1. monoclinic Ti-Ag-Au compound Ti2AgAu (space group P2/m, monoclinic), 2:2 superlattice: HSE06 calculated band gap 0.00 eV
2. orthorhombic LaGaTe2 (lanthanum gallium telluride) (space group Pmn2_1, orthorhombic): r²SCAN mean electron mass 0.38 electron masses
3. YHoGa4 (space group F-43m), 1 + 1 superlattice: MACE-MPA-0 (machine-learned potential) volume 19.5 Å³ per atom
4. orthorhombic PbSn2S2Te (space group Cmc2_1, orthorhombic): r²SCAN (remark: doubtful) hole mass (harmonic mean over directions) 0.288 m_e
5. cubic Laves phase HfCr2: r2SCAN+rVV10 density of states within about 0.4 eV of the Fermi level 0.628 states/eV per atom
6. rhombohedral Ga2AlInO4 (gallium aluminum indium oxide) (space group R-3m, rhombohedral), 1:1 superlattice: SevenNet-l3i5 (machine-learned potential) volume 13.0 Å³ per atom
7. alpha-cristobalite GeO2 (space group P41212): HSE06 volume 15.6 Å³ per atom [lab value: GeO2 (P42/mnm): volume 9.26 Å³/atom (diffraction)]
8. tetragonal Sr-In-Bi compound SrInBi2 (space group P4/mmm, tetragonal): PET-MAD-S 1.6 (machine-learned potential) shear modulus (Hill average) 12.62 GPa, Young's modulus (Hill average) 34.20 GPa, elastic constant C11 51.43 GPa, elastic constant C12 36.21 GPa, elastic constant C13 31.05 GPa, elastic constant C33 53.37 GPa
9. tetragonal Sr3MgSe2S2 (space group P4mm, tetragonal), 4:4 superlattice: PBEsol energy of formation -1.85 eV per atom
10. triclinic Bi2TaNbO8 (bismuth tantalum niobium oxide) (space group P-1, triclinic), 2:2 superlattice: r²SCAN hole mass (harmonic mean over directions) 0.866 m_e
11. hexagonal Ti2SeS (space group P-6m2, hexagonal), 2:2 superlattice: GFN1-xTB (tight binding) density of states within about 0.4 eV of the Fermi level 3.164 states/eV per atom
12. monoclinic SrCaVO3 (strontium calcium vanadium oxide) (space group P2/m, monoclinic), 1:1 superlattice: r²SCAN (remark: not the ground state) energy of formation -2.71 eV per atom
13. BaC2 (space group C2/m): HSE06 energy of formation -0.02 eV per atom [lab value: BaC2 (I4/mmm): formation enthalpy -17.7 kcal/mol, or -0.256 eV/atom (298 K)]
14. orthorhombic HgAsP (space group Pbcm, orthorhombic), 2:2 superlattice: PET-MAD-S 1.6 (machine-learned potential) (remark: doubtful: it relaxed to a cell whose proportions differ from the given one's by over 8%) volume 24.6 Å³ per atom
15. cubic Ta-Ni-Zn compound TaNi4Zn (space group F-43m, cubic): HSE06 (remark: doubtful: it includes the strain energy of another functional's geometry) energy of formation -0.12 eV per atom
16. orthorhombic ZnCdAs4 (zinc cadmium arsenide) (space group F222, orthorhombic), 1:1 superlattice: PET-MAD-S 1.6+D3(BJ) (machine-learned potential) shear modulus (Hill average) 25.94 GPa, Young's modulus (Hill average) 65.97 GPa, highest zone-centre vibration of the computed cell 261.1 cm⁻¹, Poisson's ratio (Hill average) 0.272, longitudinal speed of sound in a polycrystal 3.778 km/s, transverse speed of sound in a polycrystal 2.116 km/s
17. rhombohedral Ti-Ga-Ru-Ir compound TiGaRuIr (space group R-3m, rhombohedral), 2:2 superlattice: r²SCAN volume 14.1 Å³ per atom
18. monoclinic Ag2ScAlO4 (silver scandium aluminum oxide) (space group P2/m, monoclinic), 1:1 superlattice: HSE06 density 5.886 g/cm³, mean distance to the nearest neighbour 1.990 Å, lattice constant a 5.302 Å, lattice constant b 3.053 Å, lattice constant c 6.389 Å, β of the conventional cell 106.4 °
19. tetragonal MgMnSe2 (magnesium manganese selenide) (space group P4/nmm, tetragonal), 2:2 superlattice: PBEsol (remark: not the ground state) density of states within about 0.4 eV of the Fermi level 0.219 states/eV per atom, spin polarisation near the Fermi level -18.85 %, largest spin moment on one atom 4.375 μB
20. MgCoPtIn (space group P4/mmm), 2 + 2 superlattice: r²SCAN calculated band gap 0.00 eV
21. Cu2AlFeS4 (space group I-4): r2SCAN+SOC net moment 0.62 μB per atom
22. tetragonal W-Ir-Pt compound WIr2Pt2 (space group P4/n, tetragonal), 2:2 superlattice: r²SCAN density 21.29 g/cm³, mean distance to the nearest neighbour 2.697 Å, lattice constant a 6.195 Å, lattice constant c 7.791 Å, mean distance from Pt to its 12 nearest neighbours 2.792 Å, mean distance from Ir to its 12 nearest neighbours 2.746 Å
23. PtNi3 (space group P63/mmc): PBEsol volume 11.7 Å³ per atom
24. orthorhombic Cu3Si (copper silicide) (space group Pmmn, orthorhombic): PET-MAD-S 1.6 (machine-learned potential) energy of formation -0.08 eV per atom [lab value: Cu3Si (phase not stated): formation enthalpy -13.6 kJ/mol]